We ran r2SCAN+SOC on Al4CuMn3 (Pmmm, No. 47) (+2.4% biaxial strain in the (001) plane) and found that its density of states within about 0.2 eV of the Fermi level is 0.524 states/eV per atom, its largest spin moment on one atom is 3.089 μB and its largest orbital moment on one atom, in size is 0.017 μB.
When GeIn3N (Pm-3m, No. 221) (at 12 GPa) is calculated with HSE06, the volume is 17.9 Å³/atom.
We ran r²SCAN on AuIn4Pd5 (P4/mmm, No. 123) (+2% biaxial strain in the (100) plane) and found that its lattice constant c is 16.47 Å, its density is 11.34 g/cm³, its mean distance to the nearest neighbour is 2.812 Å, its shortest distance from Pd to its first shell of neighbours is 2.764 Å, its longest distance from Pd to its first shell of neighbours is 3.350 Å and its strain normal to the (100) plane is -2.998 %.
We ran PBEsol on FO4SeTl3 (I4/mcm, No. 140) (remark: doubtful) and found that its mean electron effective mass is 0.78 m_e.
We ran LDA on Br2Cl4K2Mn (I4/mmm, No. 139) (+2.4% uniaxial strain along [001]) and found that its hole mass (harmonic mean over directions) is 1.218 m_e, its largest spin moment on one atom is 2.781 μB, its magnetocrystalline anisotropy (positive for an easy axis) is -0.038 meV/atom, its magnetocrystalline anisotropy per volume (positive for an easy axis) is -0.232 MJ/m³ and its orbital moment of the most magnetic element is 0.001 μB.
We ran PBEsol+D3 on NaBrF2 (R-3m) (at 5 GPa) and found that its hole mass (harmonic mean over directions) is 0.987 m_e.
We ran r2SCAN+D3(BJ) on C4H21NO6 (P21/m, No. 11) (at 0.5 GPa) and found that its density is 1.261 g/cm³, its mean distance to the nearest neighbour is 1.030 Å, its shortest distance from O to its first shell of neighbours is 0.983 Å and its longest distance from O to its first shell of neighbours is 1.030 Å.
When TiCrAl6 (P4/mmm) is calculated with r²SCAN (remark: doubtful), the volume is 15.1 Å³/atom.
When Au2Nb (P6/mmm, No. 191) is calculated with r²SCAN, the volume is 17.2 Å³/atom. In the lab, it shows a volume of 16.69 Å³/atom (diffraction).
We ran PBEsol on NScTi2 (P63/mmc, No. 194) (on the lattice of Zr2ScN) and found that its net magnetic moment is 0.23 μB/atom.
When CuEuFS (P4/nmm, No. 129) (+1% uniaxial strain along [001]) is calculated with HSE06, the net magnetic moment is 1.75 μB/atom.
When Mg8SSe7 (P3m1, No. 156) (-4.5% biaxial strain in the (0001) plane, other dimensions held) is calculated with PBEsol, the mean electron effective mass is 0.20 m_e.